Cu1 In2 Ir1 Sn2 [R-3m, #166] was studied in MACE-MPA-0 (machine-learned potential), where its B0 equals 66 GPa.

Within DFT-PBE, the (10-10) surface of MgS [P63mc] (3.5 Å film) is found to have a mean distance to the closest neighbouring atom of 2.291 Å and a minimum atomic pair distance r_min of 2.218 Å.

Within SevenNet-l3i5 (machine-learned potential), a neutral lattice vacancy (site 2 of 2) in graphite (carbon) [P63/mmc, #194] ((0001) biaxial strain ε = +3%, 48-atom cell, relative to the pure elements) (remark: doubtful: it includes the strain energy of another functional's geometry) is found to have a ΔEf of 6.76 eV.

Within SevenNet-0 (machine-learned potential), orthorhombic NaTaO3 [Pnma] is found to have a volume of 12.1 Å³/atom. Experimentally, it has a volume of 11.74 Å³/atom (diffraction).

Within DFT-r2SCAN, Al1 Ga1 In4 N10 Sc4 [Pm, #6] is found to have a hole effective mass (harmonic mean over directions) of 0.782 mₑ and an excess enthalpy over a mechanical mixture of R3m Sc2In2AlN5 and R3m Sc2In2GaN5 of 0.692 meV/atom.

Zn incorporated on the Si sublattice in CoSi2 (cobalt disilicide) [I4/mmm, #139] (+1% biaxial strain in the (001) plane, 1/16 doping) was studied in MACE-MPA-0 (machine-learned potential), where its energy of substitution equals 0.97 eV.

Neutral Ge on the Zn site in ZnGeN2 (zinc germanium nitride) [R3m, #160] (28-site supercell) was studied in WC, where its total spin moment ms of the cell equals 0.000 μ_B and its maximum atom-resolved spin moment equals 0.000 μ_B.

Within DFT-HSE06, wurtzite copper(I) chloride(11-20) surface [P63mc, #186] (7.4 Å thick film) is found to have a CBM depth below vacuum of 3.50 eV.

Within DFT-PBE, a slab cut parallel to the (001) plane of Ni2 V1 (ca. 8 Å thick) is found to have a mean density of states in a window of roughly ±0.2 eV centred on EF of 1.407 states/eV per atom.

Ge1 Sn1 Ta6 [Pm-3, #200] was studied in DFT (LDA) (remark: doubtful), where its mean density of states in a window of roughly ±0.4 eV centred on EF equals 0.895 states/eV per atom.

In2 P1 Sb1(11-20) surface [R3m, #160] (6.6 Å thick film) was studied in DFT-PBEsol, where its mean distance to the closest neighbouring atom equals 2.607 Å, its vertical distance between the film's topmost and bottommost nuclei equals 5.200 Å and its minimum atomic pair distance r_min equals 2.513 Å.

In incorporated on the Si sublattice (next to 4 Mo, 5 Si and 1 Ta) in Mo2 Si8 Ta1 W1 [Pmmm, #47] (12.5% In doping) was studied in revTPSS, where its mean density of states in a window of roughly ±0.4 eV centred on EF equals 0.302 states/eV per atom.

Within DFT (LDA), a sheet of MoPI [P63mc] (2 layers) (remark: doubtful) is found to have a vacuum work function of 3.66 eV.

F2 H1 Na3(100) surface [C2/m, #12] (10.0 Å thick film) was studied in DFT-PBE, where its calculated electronic band gap equals 3.54 eV.

Within DFT-PBEsol, Bi1 Ge5 Si6 [P1, #1] (middle dopant pair) (remark: doubtful) is found to have a pair interaction energy (negative = attractive) of -0.196 eV.

Within DFT-r2SCAN, the (11-20) surface of AuYS2 [P3m1] (4.4 Å film) (remark: doubtful: the cells may differ in a second way, such as a distortion that only some of them made, so their differences needn't come from the stated change) is found to have a calculated direct band gap of 2.036 eV.

P incorporated on the C sublattice (site 2 of 4) in C4 Nb1 Si3 [P3m1, #156] (substitution level 1/16) was studied in PET-OMAD-S (machine-learned potential), where its energy of substitution equals 0.56 eV.

Nb3 S4 Te4 W1 [R3m, #160] was studied in PBE+D3(BJ) (remark: doubtful), where its mean density of states in a window of roughly ±0.4 eV centred on EF equals 0.586 states/eV per atom.

Within DFT-PBE, Bi2 Ca1 Zr1 [R-3m, #166] is found to have a heat of formation of -0.56 eV/atom.

Within DFT-PBEsol, a neutral missing Hf atom (next to 5 C and 1 N) in C2 Hf3 N1 [I4/mmm, #139] (30-site supercell) is found to have a mean outward NN displacement Δr around the defect of 0.088 Å and a largest host-atom relaxation distance of 0.117 Å.

A two-dimensional crystal of BiBr3 (bismuth bromide) was studied in optB88-vdW, where its CBM depth below vacuum equals 4.47 eV.

Within PBE+D3(BJ), a two-dimensional crystal of NbS2 (niobium disulfide) [P63/mmc, #194] (number of layers: 5) is found to have a mean distance to the closest neighbouring atom of 2.467 Å, a vertical distance between the top and bottom atoms of 26.31 Å and an avg. interlayer spacing of 5.790 Å.

Al2 As1 Ga1 P2 [Imm2, #44] was studied in PBEsol+D3(BJ) (remark: doubtful: it includes the strain energy of another functional's geometry), where its heat of formation equals -0.41 eV/atom.

Al1 Cu1 Sc2 [Fm-3m, #225] was studied in DFT (LDA), where its volume equals 17.5 Å³/atom.